DFT results

At the HSE06 with spin-orbit coupling level, Li5GaSe4 (lithium gallium selenide) (space group I-42m, tetragonal) shows a ΔSO (HSE06+SOC) of 0.427 eV, a VBM spin splitting (HSE06) of 0.000 meV, a HSE06 valence-band-edge Rashba constant of 0.02 eV Å and a valley splitting energy at the top of the valence band with the HSE06 hybrid functional of 0.000 meV.
At the r²SCAN+U level, NaAlCrF6 (space group P-421m) (remark: the magnetic order is undecided) shows a maximum on-site magnetic moment of 3.20 μB, a saturation magnetization of 0.43 T and an energy of the lowest non-ferromagnetic order relative to the ferromagnetic state of 0.0 meV per magnetic atom.
At the r²SCAN+rVV10 level, KBaBr3 (space group R-3) shows a net spin moment of 0.00 μB/atom.
At the r²SCAN+rVV10 level, IrSbP (space group P21212, orthorhombic) shows a ρ_calc of 10.31 g/cm^3, an E_compound − E_competing phases of 61 meV atom⁻¹ and an energy of cohesion of 5.23 eV/atom.
At the DFT-PBE level, LiSbF6 (space group P312) shows a net spin moment of 0.00 μB/atom.
At the DFT-PBE level, SrCl (space group Fm-3m) shows a ρ_calc of 3.49 g/cm^3, an E_compound − E_competing phases of 338 meV atom⁻¹, an energy of cohesion of 3.09 eV/atom and an electronic DOS g(EF) of 0.70 per eV per atom.
According to DFT (r2SCAN), intermetallic LaAg2 (space group Imma, orthorhombic) has an E_f of -0.30 eV/atom.
According to r²SCAN+rVV10, Ag6V2F9 (silver vanadium fluoride) (space group P3, trigonal) has a ρ_calc of 6.59 g/cm^3, an E_compound − E_competing phases of 31 meV atom⁻¹, an energy of cohesion of 4.15 eV/atom and an electronic DOS g(EF) of 0.25 per eV per atom.
According to DFT (r2SCAN), Na2ZnH4 (sodium zinc hydride) (space group P21/m, monoclinic) has a volume of 13.0 Å³ per atom.
According to hybrid DFT (HSE06), BaSm3Fe4O11 (barium samarium iron oxide) (space group Pm, monoclinic) has an E_f of -2.53 eV/atom.
At the r²SCAN+rVV10 level, EuCO3 (europium(II) carbonate) (space group P21/m, monoclinic) (remark: the magnetic order is undecided) shows a maximum on-site magnetic moment of 6.74 μB, a saturation magnetization of 1.27 T and an energy of the lowest non-ferromagnetic order relative to the ferromagnetic state of 1 meV per magnetic atom.
At the DFT (r2SCAN) level, intermetallic TbPd3Au4 (space group P-42m, tetragonal) (remark: 4f moments left out) shows a net spin moment of 0.00 μB/atom.
According to hybrid DFT (HSE06), LuMgO2F (space group P63/mmc, hexagonal) has a net spin moment of 0.00 μB/atom.
According to DFT (r2SCAN), Mg6CoO8 (magnesium cobalt oxide) (space group Fm-3m, cubic) has a theoretical band gap Eg of 0.87 eV.
According to DFT (r2SCAN), CrFe2Co2B5 (chromium iron cobalt boride) (space group P21/m, monoclinic) has an E_f of -0.29 eV/atom.
According to DFT (r2SCAN), Cs3ReO5 (cesium rhenium oxide) (space group Cmcm, orthorhombic) has a ρ_calc of 5.66 g/cm^3, an E_compound − E_competing phases of -118 meV atom⁻¹ and an energy of cohesion of 4.62 eV/atom.
According to hybrid DFT (HSE06), vacancy-ordered double perovskite Rb2TiI6 has a theoretical Eg^dir of 1.74 eV.
According to DFT (r2SCAN), intermetallic MgAg4Al3 (space group Im-3m, cubic) has a G-modulus of 17 GPa and a Young's modulus of 49 GPa.
According to DFT-PBE, Cs2Ag2HfTe4 (cesium silver hafnium telluride) (space group P42/mcm, tetragonal) (spin-restricted) has a volume of 38.4 Å³ per atom.
At the r²SCAN+U level, SrYFeO4 (strontium yttrium iron oxide) (space group Pmma, orthorhombic) shows a theoretical Eg^dir of 2.18 eV.
At the DFT (r2SCAN) level, intermetallic Rb2KAu7 (space group R3m, rhombohedral) shows a ρ_calc of 9.84 g/cm^3, an E_compound − E_competing phases of 58 meV atom⁻¹, an energy of cohesion of 2.89 eV/atom and an electronic DOS g(EF) of 0.24 per eV per atom.
At the hybrid DFT (HSE06) level, CsAuO2 (cesium gold oxide) (space group Cmcm, orthorhombic) shows a theoretical Eg^dir of 3.60 eV.
At the hybrid DFT (HSE06) level, TlMo3S3 (space group P63/m) shows an E_f of -0.66 eV/atom.
At the DFT (r2SCAN) level, Ca2NpN2 (calcium neptunium nitride) (space group P63/mmc, hexagonal) (remark: the magnetic order is undecided) shows a net spin moment of 0.72 μB/atom.
According to r²SCAN+rVV10 fit to orders, Monte Carlo, LuCrSe3 (lutetium chromium selenide) (space group R3c, rhombohedral) (transition: Curie) has a Curie temperature from energy mapping of 94 K.
At the DFT (r2SCAN) level, CsInF3 (space group Fm-3m) shows a ρ_calc of 4.89 g/cm^3, an E_compound − E_competing phases of 43 meV atom⁻¹ and an energy of cohesion of 3.87 eV/atom.
According to DFT (r2SCAN), La3O3(BO3) (space group Amm2, orthorhombic) has an E_f of -3.45 eV/atom.
At the DFT (r2SCAN) level, ordered Sr0.5Ca0.5Sb2 (space group Pm, monoclinic) shows a net spin moment of 0.00 μB/atom.
According to r²SCAN+D4, Si3(NH3)Cl11N (space group R3, rhombohedral) has a theoretical band gap Eg of 3.69 eV.
At the DFT (r2SCAN) level, CaRh2B2 (calcium rhodium boride) (space group Fddd, orthorhombic) shows a volume of 14.4 Å³ per atom. As measured, CaRh2B2 (Fddd) has a volume of 14.29 Å³/atom (diffraction).
At the DFT-PBEsol level, Ca3WO6 (tricalcium tungstate) (space group R-3, rhombohedral) shows a PBEsol temperature derivative of pressure at constant volume and 300 K of 2.91 MPa/K.
At the r²SCAN+U level, Tl2SnF6 (space group Fm-3m) shows an E_f of -2.45 eV/atom.